Simulation summary

According to r²SCAN+rVV10, B2 TmZn has a G (polycrystalline average) of 42.8 GPa, a polycrystalline Young's modulus E of 108 GPa, an orientation-averaged Poisson's ratio of 0.261, a C11 of 111 GPa, a C12 of 57.4 GPa and a C13 of 57.4 GPa. When TmZn (Pm-3m) is measured, the shear modulus is 38.1 GPa (single crystal, 300 K, Hill average of measured single-crystal elastic constants), the Young's modulus is 97 GPa (single crystal, 300 K, Hill average of measured single-crystal elastic constants), the Poisson's ratio is 0.27 (single crystal, 300 K, Hill average of measured single-crystal elastic constants), the C11 is 103.03 GPa (300 K) and the C12 is 55.23 GPa (300 K).